Computed values

Calculations on rock-salt InN(001) surface (space group Fm$\bar{3}$m, no. 225) (9.4 Å thick film) with PET-OMAD-S (machine-learned potential) yield a γ$_{surf}$ of 0.84 J m-2. Calculations on a 2D sheet of orthorhombic tin zinc oxide (Sn$_{3}$ZnO$_{4}$) (space group Amm2, no. 38) (2 layers thick) with PBE+D3 yield a harmonic mean of the directional hole effective masses of 1.145 m0. With r²SCAN, we obtain for the (110) surface of Ta2Nb3CN4 (space group I4/mmm) (6.6 Å film) a work function of 3.03 eV. Calculations on a neutral Al interstitial in wurtzite AlN (space group P63mc) (36-atom cell) with GGA-PBEsol (remark: doubtful: the moment doesn't fit the electron count, so bands are partly filled on this k-mesh) yield a total magnetic moment per cell of 0.671 μB and a largest local magnetic moment (spin contribution) of 0.043 μB. Calculations on hcp Mg(0001) surface (space group P6$_{3}$/mmc, no. 194) (12.8 Å thick film) with DFT-LDA (remark: doubtful: the k-mesh, or the interpolation on it, may be too coarse) yield a DOS within ~0.2 eV of E$_{F}$ of 0.484 states/eV per atom. Calculations on ScTaPb3Ge (space group C2) with r²SCAN (remark: doubtful: it includes the strain energy of another functional's geometry) yield an E$_{form}$ of 0.11 eV atom⁻¹. With GGA-PBEsol, we obtain for monoclinic Hg$_{4}$S$_{2}$SeTe(010) surface (space group Cm, no. 8) (10.8 Å thick film) an E$_{vac}$ − E$_{CBM}$ of 4.82 eV. With GGA-PBE, we obtain for the neutral gallium vacancy in cubic As$_{3}$Ga$_{4}$N (space group P$\bar{4}$3m, no. 215) (simulation box of 32 atoms) a max. displacement of host atoms of 0.382 Å. With rVV10, we obtain for a phosphorus-for-sulfur substitution (site 1 of 3) in trigonal Mo$_{4}$S$_{3}$Se$_{5}$ (space group P3m1, no. 156) (11.1% P doping) a calculated ε(lowest unoccupied) − ε(highest occupied) of 0.000 eV. Calculations on orthorhombic SSe$_{3}$W$_{2}$ (space group Pmn2$_{1}$, no. 31) with GGA-PBE yield a calculated minimum direct band gap of 1.284 eV. When bulk MgBr2 (P-3m1) is measured, the band gap is 8.2 eV. Calculations on a sheet of CdI2-type MgBr2 (space group P-3m1) (2 layers) with PBEsol+D3(BJ) yield a calculated VBM–CBM gap of 4.96 eV. Calculations on orthorhombic titanium aluminum silicide (TiAlSi) (space group Fdd2, no. 43) with GGA-PBE yield a calculated VBM–CBM gap of 0.00 eV. Calculations on a silver-for-sodium substitution in natrotantite (Na$_{2}$O$_{11}$Ta$_{4}$) (1/4 substitution) with MACE-MPA-0 (machine-learned potential) yield an energy of substitution of 3.32 eV. Calculations on an ultrathin sheet of Bi2SSeTe with HSE yield a calculated VBM–CBM gap of 1.55 eV. With GGA-PBE, we obtain for a neutral Cu vacancy (site 1 of 2) in NaLiCu2O4 (space group P-1) (24-atom cell) a total magnetic moment per cell of 2.999 μB and a largest local magnetic moment (spin contribution) of 0.453 μB. When undoped SnS1.25Se0.75 (alloy, P-3m1) is measured, the optical gap is 1.71 eV (300 K, piezoreflectance). Calculations on a neutral S-on-Se antisite in Sn4S5Se3 (space group R3m) (24-atom cell) with HSE06@PBE yield a calculated largest spacing between adjacent energy levels near the Fermi level of 1.244 eV and a calculated ε(lowest unoccupied) − ε(highest occupied) of 1.244 eV. With r²SCAN+rVV10, we obtain for CsCl-type AgSc(110) surface (7.2 Å thick film) a work function of 3.71 eV. Calculations on a 2D sheet of monoclinic scandium silver bromide (ScAgBr$_{4}$) (space group P2/m, no. 10) (2 layers thick) with MACE-MPA-0+D3(BJ) (machine-learned potential) yield a cleaving energy of 0.25 J m-2. Calculations on hexagonal Pd-Au compound PdAu(11$\bar{2}$0) surface (space group P$\bar{6}$m2, no. 187) (8.4 Å thick film) with GGA-PBEsol yield a work function of 5.19 eV. Calculations on tetragonal barium strontium rhodium oxide (BaSrRhO$_{4}$) (space group I4mm, no. 107) with GGA-PBEsol yield a net magnetic moment μ of 0.06 Bohr magnetons per atom. With r²SCAN, we obtain for a gallium-for-magnesium substitution in trigonal Cu$_{3}$MgS$_{2}$Se$_{2}$ (space group P3m1, no. 156) (1/4 substitution) a DOS within ~0.4 eV of E$_{F}$ of 0.568 states/eV per atom. Calculations on rhombohedral O$_{4}$S$_{3}$TeZr$_{4}$ (space group R3, no. 146) with GGA-PBE yield a CBM effective mass of 0.90 m0. With RPBE, we obtain for orthorhombic tantalum niobium silicide (Ta$_{2}$NbSi$_{6}$) (space group C222, no. 21) a DOS within ~0.4 eV of E$_{F}$ of 0.313 states/eV per atom. Calculations on a neutral Sb-on-Ru antisite (11-fold site) in Ru2PSb (space group Pmn21) (32-atom cell, from the pure elements) with GGA-PBE yield an E$_{f}$ of 1.97 eV.